{"formula": "ordered Sr0.75Ca0.25S", "sg": "Cmmm", "xc": "M06-SX", "calculated largest eigenvalue gap in the neighborhood of the Fermi level [eV]": 3.569, "calculated energy separation between the highest filled and lowest empty states [eV]": 3.569}
{"formula": "At6Rb2Te", "sg": "I4/m", "xc": "HSE06", "calculated largest eigenvalue gap in the neighborhood of the Fermi level [eV]": 1.665, "calculated energy separation between the highest filled and lowest empty states [eV]": 1.665}
{"formula": "AlCu2GaTe4", "sg": "I-42m", "xc": "r2SCAN+rVV10", "calculated largest eigenvalue gap in the neighborhood of the Fermi level [eV]": 0.518, "calculated energy separation between the highest filled and lowest empty states [eV]": 0.518, "measured": "AlCu2GaTe4 (alloy, I-42d): band gap 1.42 eV (nanostructure)"}
{"formula": "Cd4HgS3Te2", "sg": "Cm", "xc": "PBEsol0", "calculated largest eigenvalue gap in the neighborhood of the Fermi level [eV]": 0.927, "calculated energy separation between the highest filled and lowest empty states [eV]": 0.927}
{"formula": "Bi2Ge3O9", "sg": "P63/m", "case": "Ga substituting for Ge, 1 in 6", "xc": "WC", "calculated largest eigenvalue gap in the neighborhood of the Fermi level [eV]": 3.045, "calculated energy separation between the highest filled and lowest empty states [eV]": 0.000}
{"formula": "Li2MnSe4Sn", "sg": "I-4", "case": "Cr on the Mn site (Cr_Mn), 1 in 4", "xc": "HSE06", "calculated largest eigenvalue gap in the neighborhood of the Fermi level [eV]": 1.925, "calculated energy separation between the highest filled and lowest empty states [eV]": 1.925, "net spin magnetic moment per cell [μ_B]": 1, "largest local magnetic moment (spin contribution) [μ_B]": 4.474, "measured": "undoped Li2MnSe4Sn (orthorhombic): band gap 2.03 eV"}
{"formula": "Al2As5Ga6P3", "sg": "Pm", "xc": "evGW0@r2SCAN", "calculated largest eigenvalue gap in the neighborhood of the Fermi level [eV]": 1.868, "calculated energy separation between the highest filled and lowest empty states [eV]": 1.868}
{"formula": "Ba2CaS4Sr", "sg": "P2/m", "case": "P on the S site (P_S) (next to 3 Ba, 1 Ca and 2 Sr), 1 in 16", "xc": "r2SCAN+D4", "calculated largest eigenvalue gap in the neighborhood of the Fermi level [eV]": 1.250, "calculated energy separation between the highest filled and lowest empty states [eV]": 0.600}